r²SCAN run on InHf6N3 [P2_1/m], (30-1) slab finished: E_surf = 1.52 J/m2
the study of doping limits (r2SCAN, against HSE06's band edges) run on Rb2CdGeSe4 [I-42m] finished: n-type Fermi-level limit below EC = 1.07 eV
r²SCAN run on tetragonal tungsten silicide, face: (0 0 1) finished: γ_(001) for the most stable termination = 2.59 J/m2
r²SCAN run on Gd3CuO6 [P-1] finished: G = 59 GPa, elastic modulus = 155 GPa
r²SCAN run on NbAuAl2 [P4/mmm], (111) slab finished: E_surf = 1.74 J/m2
derived from HSE06, and from the study of doping limits (r2SCAN+rVV10, against HSE06's band edges) run on CuMg2InS4 [I-42m] finished: energy difference between the n-type and p-type doping limits = 1.01 eV
r²SCAN run on Zr5N2 [C2/c], interstitial hydrogen atom finished: Eb of one added H atom = 0.82 eV, effective volume of one added hydrogen atom = 0.9 Å^3, change in total magnetic moment of the cell on adding one H atom = 0.00 Bohr magnetons
r²SCAN run on BiInO4 [Cmmm], interstitial beryllium atom finished: Eb of one added Be atom = 5.13 eV, effective volume of one added beryllium atom = 13.8 Å^3, change in total magnetic moment of the cell on adding one Be atom = 0.00 Bohr magnetons
r²SCAN run on YFe2B6 [Immm] finished: G = 169 GPa, elastic modulus = 400 GPa
HSE06 with spin-orbit coupling where it matters, at 300 K run on InGa2N3 [Cmc21] finished: valence-band DOS effective mass md* from HSE06 = 1.98 m0
r2SCANh run on Ag24P7NSe32 [Cm] finished: volume per atom = 24.1 Å3/atom
r²SCAN run on Fe3Co6NiGa2 [P-3m1] finished: G = 100 GPa, elastic modulus = 257 GPa
HSE run on CaSnSe2 [I4_1/amd] finished: calculated bandgap energy = 0.92 eV
r²SCAN run on Zr5MoN6 [C2/m], (10-1) slab finished: work function φ = 2.22 eV
r²SCAN run on Nb2CAs MAX phase, (10-12) slab finished: E_surf = 1.97 J/m2
r²SCAN run on Hf3Ta2Ge3 [P6_3/mcm], (21-30) slab finished: work function φ = 4.14 eV
r²SCAN run on La3Au4Al4 [Immm] finished: volume per atom = 21.8 Å3/atom
r2SCAN+rVV10 run on Ba3In4Bi4 [Immm], (121) surface finished: work function φ = 3.72 eV
r²SCAN run on Sc4Ti3SnO14 [R-3m], (10-17) slab (remark: perhaps lowered by a distortion) finished: E_surf = 1.00 J/m2
r2SCAN+U run on SrBi6V4O20 [P-1], element: O, face: (-2 1 1) finished: formation energy of a surface O vacancy = 3.27 eV
r²SCAN run on Y2(CN2)3 [R-3c] finished: volume per atom = 16.2 Å3/atom
rev-vdW-DF2 run on CdSbBr [Cmcm] finished: magnetic moment per atom = 0.00 μB/atom
r²SCAN run on SrGa2B2O7 [Cmcm] finished: volume per atom = 11.7 Å3/atom [experimental value: volume = 11.67 Å³/atom (diffraction)]
r²SCAN run on MnGaAl [Amm2] finished: current spin polarization P (majority minus minority) = 0.00 %, minimum plasma frequency over all directions = 1.97 eV, ħω_p (largest principal component) = 3.88 eV, resistivity scaling figure of merit ρ0 × λ = 20.0 10⁻¹⁶ Ω m², resistivity × electron MFP, best axis = 13.5 10⁻¹⁶ Ω m², ρλ figure of merit along the least favorable axis = 44.5 10⁻¹⁶ Ω m²